Calculated properties

Crystal; Symmetry; Case; Theory; Remark; Result; observed
GeSi5C6; #157; -; DFT-PBEsol; -; V/N 10.6 Å^3/atom; -
SnPbO3; #38; -; GLLB-SC; -; calculated direct gap Eg,dir 4.709 eV; SnPbO3 (Fd-3m): band gap = 2.8 eV (powder, UV-vis diffuse reflectance)
SnSiO4; Imm2; -; HSE06@PBE; -; calculated bandgap energy 4.62 eV; -
Mg2CdZn2O5; R3m; -; MACE-MPA-0 (machine-learned potential); -; V/N 13.2 Å^3/atom; -
TaMoCo3Ni3; Pm; -2.25% biaxial strain in the (001) plane; PET-OMat-S (machine-learned potential); -; V/N 11.6 Å^3/atom; -
Ag3Cu9Sn4; #6; +1.5% strain applied along the [001] axis; DFT-PBE; doubtful; "average DOS within approximately ±0.4 eV of the Fermi level 0.262 states/eV per atom; strain energy per atom 0.617 meV atom⁻¹"; -
ZrTi2VSi4; #47; -; DFT-PBEsol; -; "unit cell dimension a 3.587 Å; b 4.301 Å; length of lattice vector c 7.586 Å; mass per unit volume 4.970 g/cm3; mean nearest-neighbour distance 2.574 Å; shortest bond length from Ti to its first coordination sphere 2.530 Å"; -
MoSTe; #160; P = 2 GPa; HSE06@PBE; -; calculated bandgap energy 0.64 eV; -
GeSnPCl; #160; -; PET-OMat-S (machine-learned potential); doubtful: it relaxed to a cell whose proportions differ from the given one's by over 8%; frequency of the lowest Γ-point optical mode (negative values denote imaginary frequencies) 48.27 1/cm; -
PdCuIn4; I422; -; MACE-MPA-0 (machine-learned potential); -; E_f -0.21 eV/atom; -
ordered Ge0.125Si0.875; #115; (001)-plane biaxial strain: -2%; PET-MAD-S 1.6 (machine-learned potential); -; "strain energy per atom 7.822 meV atom⁻¹; average in-plane normal stress (+ tensile, − compressive) -3.134 GPa"; -
Ruddlesden-Popper Sr2SnO4; I4/mmm; +1% biaxial strain in the (001) plane; rigid-ion Morse (force field); -; "strain energy per atom 2.071 meV atom⁻¹; average in-plane normal stress (+ tensile, − compressive) 2.159 GPa"; -
ordered Sn0.5Ge0.25Si0.25; #6; -2% strain applied along the [001] axis; DFT-PBE; -; V/N 28.4 Å^3/atom; -
thortveitite (scandium pyrosilicate); #12; (001)-plane biaxial strain: -3%; DFT-PBEsol; -; "unit cell dimension a 6.292 Å; b 8.247 Å; length of lattice vector c 4.828 Å; mass per unit volume 3.492 g/cm3; mean nearest-neighbour distance 1.705 Å; shortest bond length from Sc to its first coordination sphere 2.042 Å"; "Sc2Si2O7 (C2/m): a = 6.505, b = 8.501, c = 4.68 Å (295 K, powder X-ray diffraction, on the paper's own axes); unstrained Sc2Si2O7 (thortveitite, C2/m): density = 3.3 g/cm³"
PbZnS2; #156; -; rev-vdW-DF2; -; conduction-band effective mass 0.42 m_0; -
MgCd2ZnSe4; #8; -; DFT-PBEsol; -; "mass per unit volume 4.984 g/cm3; mean nearest-neighbour distance 2.527 Å; unit cell dimension a 15.55 Å; b 4.195 Å; length of lattice vector c 7.286 Å; angle β between the conventional lattice vectors a and c 117.9 deg"; -
RbKPb2I6; #123; -; MACE-MPA-0 (machine-learned potential); -; E_f -1.08 eV/atom; -
ordered Sb2Se0.75Te0.25; #156; keeping the Bi8Se3Te lattice; DFT (LDA); doubtful; average DOS within approximately ±0.4 eV of the Fermi level 0.470 states/eV per atom; -
CdF2 (cadmium difluoride); -; two-dimensional (2D) nanosheet; rSCAN; -; VBM depth below vacuum 9.14 eV; -
SnGe3Si2N8; Pm; +3% shear strain between [010] and [001]; DFT-PBE; -; "directional harmonic mean hole mass ⟨1/mh*⟩⁻¹ 1.541 m_0; strain energy per atom 1.964 meV atom⁻¹; shearing stress 1.597 GPa"; -
B2 PdCu; #221; P = 12 GPa; DFT-PBEsol; -; V/N 12.3 Å^3/atom; PdCu (Pm-3m) at ambient pressure: volume = 13.34 Å³/atom (diffraction)
MoNbS4; P-6m2; +2.4% biaxial strain in the (0001) plane; DFT (LDA); -; V/N 18.2 Å^3/atom; -
RhPt2; #164; -; revPBE; -; calculated bandgap energy 0.00 eV; -
MnSe (manganese monoselenide); #194; -; DFT-PBEsol; "not the ground state; doubtful"; length of lattice vector c 5.684 Å; a = 3.87, c = 6.3 Å (NiAs type, powder, 4.2 K, neutron diffraction)
MoTiS4; #65; keeping the MoZrS4 lattice; SCAN; -; average DOS within approximately ±0.2 eV of the Fermi level 0.817 states/eV per atom; -
WGeSi; #8; uniaxial [010] strain of +3%, laterally clamped; DFT-PBEsol; -; "average DOS within approximately ±0.2 eV of the Fermi level 0.167 states/eV per atom; strain energy per atom 16.60 meV atom⁻¹; axial stress under uniaxial loading (tensile positive) 12.13 GPa"; -
TiCrN2; #156; -; PET-OMat-S (machine-learned potential); -; E_f -0.95 eV/atom; -
Zn4SSeTe2; #111; -; PET-OMat-S+D3(BJ) (machine-learned potential); -; K0 56 GPa; -
Cd3SeTe2; #44; (001)-plane biaxial strain: +2.25%; HSE06@PBE; -; calculated direct gap Eg,dir 1.223 eV; -
ZrMoIr2Si2; #26; P = 4 GPa; DFT-PBEsol; -; average DOS within approximately ±0.4 eV of the Fermi level 0.487 states/eV per atom; -
WMoTe4; P-6m2; +1% biaxial strain in the (0001) plane; DFT (LDA); -; directional harmonic mean hole mass ⟨1/mh*⟩⁻¹ 1.305 m_0; -
Sr3ZnFe2O6; #123; -; PET-OMat-S (machine-learned potential); without LO-TO splitting; highest-frequency Γ mode without LO–TO splitting 474 1/cm; -